First-principles data

Cl1 Cs1 O3 (R3m, #160), -1.5% biaxial strain in the (11-20) plane | GGA-PBE | a: 6.428 angstrom | c-axis length: 8.750 angstrom | theoretical density: 3.399 g/cm^3 | mean nearest-neighbour (NN) spacing: 1.858 angstrom | smallest first-neighbour distance of chlorine: 1.510 angstrom | longest center-to-vertex distance in the Cl coordination polyhedron: 1.510 angstrom [observed: unstrained Cl1 Cs1 O3 (R3m): a = 6.424, c = 8.254 Å (298 K, X-ray diffraction), density = 3.568 g/cm³]
Li2 Ni1 Sn2 (I4<sub>1</sub>/amd, #141) | GGA-PBE | a: 4.408 angstrom | c-axis length: 18.87 angstrom
Lu1 O7 Si2 Y1 (C2, #5), +1.6% uniaxial strain along [001], other dimensions held | HSE06@PBE | calculated direct band gap: 6.610 eV
In2 Lu3 N5 (C2/m, #12) | SevenNet-l3i5 (machine-learned potential) | Hill-averaged shear modulus G<sub>H</sub>: 92.87 GPa | Hill-averaged Young's modulus: 236.6 GPa | Poisson's ratio (Voigt–Reuss–Hill average): 0.274 | longitudinal acoustic velocity (polycrystalline average): 5.370 km/s | polycrystalline transverse sound velocity: 2.997 km/s | Debye temperature from elastic wave velocities: 419.9 K
Te3 Y1 (Cmcm, #63), +3% shear strain between [010] and [001] | LDA | density of states within about 0.2 eV of the Fermi energy: 0.244 states/eV per atom
Cr1 Mn1 Se2 (Imm2, #44) | r²SCAN | calculated E<sub>gap</sub>: 0.00 eV
rock-salt CdTe (Fm-3m), on the lattice of HgTe | GGA-PBE | stiffness matrix element C44: 14.83 GPa | Poisson's ratio (Voigt–Reuss–Hill average): 0.320 | longitudinal acoustic velocity (polycrystalline average): 3.142 km/s | polycrystalline transverse sound velocity: 1.615 km/s | Debye temperature from elastic wave velocities: 175.4 K [observed: unstrained CdTe (F-43m): Poisson's ratio = 0.4, longitudinal speed of sound = 3.08 km/s, Debye temperature = 164 K (from elastic constants); unstrained CdTe (zincblende, F-43m): transverse speed of sound = 1.7 km/s (300 K)]
K (Im-3m, #229) | PBE+D3(BJ) | compression modulus: 4 GPa [observed: bulk modulus = 3.2 GPa (bcc, 298 K)]
B1 Sc3 Sn1 (Pm-3m, #221) | r²SCAN | volume: 20.2 Å³/atom [observed: volume = 19.10 Å³/atom (diffraction)]
Zr2HfSnTe8, sheet, +1.6% biaxial strain in its plane | GGA-PBE | density of states within about 0.2 eV of the Fermi energy: 0.329 states/eV per atom | strain-induced change in total energy: 3.920 meV per atom | mean in-plane 2D stress (positive = tensile): 0.812 N/m
rock-salt PbTe (Fm-3m, #225) | GGA-PBEsol (remark: doubtful: it includes the strain energy of another functional's geometry) | formation energy: -0.36 eV atom⁻¹ [observed: formation enthalpy = -70.6 kJ/mol (at 298 K)]
zinc-blende SiGe (F-43m, #216) | GW (G0W0@PBE) | calculated E<sub>gap</sub>: 1.04 eV [observed: Si0.5Ge0.5 (alloy, amorphous): optical gap = 1.45 eV (film, hydrogenated a-Si,Ge:H, about 50 at.% Ge, glow discharge, Tauc plot)]